Calculated properties

We ran r2SCAN+rVV10 on Zn2AlPS2 (P3m1, no. 156) and found that its formation energy is -0.89 eV per atom. When Na2C2O4 (I41/amd) is calculated with r2SCAN, the formation energy is -1.59 eV per atom. As measured, Na2C2O4 (P21/c) has a formation enthalpy of -1323 kJ/mol (powder, 298.15 K, solution calorimetry). When NaTlSe2 (I41/amd) is calculated with r2SCAN, the formation energy is -0.66 eV per atom. We ran rev-vdW-DF2 on HfZr2I2Br4 (Cm, no. 8) and found that its density is 6.44 g/cm³ and its energy above competing phases is 32 meV/atom. When PdAsS (P2_13, no. 198) is calculated with r2SCAN, the volume is 17.9 Å³ per atom. As measured, it has a volume of 17.56 Å³/atom (diffraction). We ran r2SCAN on CoSb2-type RhP2 and found that its magnetic moment is 0.00 μB per atom. When Sb3AsO6 (P-1, no. 2) is calculated with an optimally tuned hybrid (PBE-based), the tuned share of exact exchange at short range is 22.5 % and the spread of the Wannier function that it's tuned on is 1.02 Å². When zinc-blende CuBr is calculated with r2SCAN+rVV10, the magnetic moment is 0.00 μB per atom. When Ga2S3 (Cmc2_1, no. 36) is calculated with HSE06, the calculated band gap is 1.80 eV. As measured, Ga2S3 (α) has an optical gap of 3.42 eV (77 K). We ran r2SCAN, of the electrons alone, at long wavelengths on CsHfIO6 (P312, no. 149) and found that its birefringence is 0.224 and its refractive index is 1.721. When Zr2PCl2 (P6_3/mmc, no. 194) is calculated with r2SCAN+rVV10, the volume is 20.7 Å³ per atom. When Li2Cd3H (P-3m1) is calculated with r2SCAN, the calculated band gap is 0.00 eV. We ran rev-vdW-DF2 on NbS3 (P2_1/m, no. 11) and found that its magnetic moment is 0.00 μB per atom. We ran r2SCAN+D4 on AsI3 (P6_3/mmc, no. 194) and found that its density-of-states mass of the electrons is 8.56 mₑ, its electrons' least distance to the next band, among the states near their edge is 0.00 eV, its electron mass in the lightest direction is 0.39 mₑ, its electron mass in the heaviest direction is 22 mₑ, its electrons' distance to the next band at their edge is 0.12 eV and its density-of-states mass of the holes is 2.39 mₑ. We ran r2SCAN+rVV10, for the best-conducting or the mean polarisation on WC-type OsB and found that its energy of the lowest plasmon for the best-conducting or the mean polarisation is 1.60 eV. We ran r2SCAN on Li3Ni2 (I4_1/amd, no. 141) and found that its magnetic moment is 0.00 μB per atom. When Nd3AgSiS7 (P6_3, no. 173) is calculated with r2SCAN+rVV10, the hydrostatic piezoelectric coefficient is 1.4 pC/N, the least principal strain coefficient in a field along the polar axis is -4.5 pC/N, the largest piezoelectric shear coefficient is 10.6 pC/N and the largest coupling of a shear thickness vibration is 2.6 %. We ran r2SCAN on BeCrO4 (P3_121, no. 152) and found that its volume is 12.7 Å³ per atom. When olivine-type LiMgAsO4 is calculated with r2SCAN+rVV10, the volume is 10.6 Å³ per atom. When LuFeB2 (Pnma, no. 62) is calculated with r2SCAN, the spin polarisation of the current, negative for the minority spin is 0.0 %, the lowest plasma frequency of any direction is 0.83 eV, the highest plasma frequency of any direction is 1.02 eV, the resistivity times mean free path is 78.6 10⁻¹⁶ Ω m², the resistivity times mean free path, along the best axis is 66.7 10⁻¹⁶ Ω m² and the resistivity times mean free path, along the worst axis is 91.8 10⁻¹⁶ Ω m². We ran r2SCAN on Rb3Au3Bi2 (R-3m, no. 166) and found that its formation energy is -0.44 eV per atom. When NaCl-type SnSb is calculated with PBEsol, the formation energy is -0.02 eV per atom. When LiTiON (Pmmn, no. 59) is calculated with HSE06, the calculated band gap is 1.67 eV. We ran r2SCAN with independent particles and HSE06's gap on SnF3 (Fm-3m, no. 225) and found that its electronic permittivity by independent particles is 2.39, its Abbe number is 19.6, its spread of the onset of absorption between polarisations is 0.00 eV, its limiting solar efficiency of a film 500 nm thick is 0.0 % and its absorption coefficient at 589 nm is 0.00 per μm.